Computed values

SnS$_2$ (tin(IV) sulfide) in #166, biaxial ε$_∥$ = +1.6%, (0001) plane
functional: N12-SX
theoretical direct band gap: 2.510 eV
experimental value: unstrained SnS2 (P-3m1): smallest direct gap = 2.88 eV (optical measurement)

LiC2HO2 in P-1, +3% uniaxial strain along [100]
functional: DFT (PBEsol)
theoretical direct band gap: 3.226 eV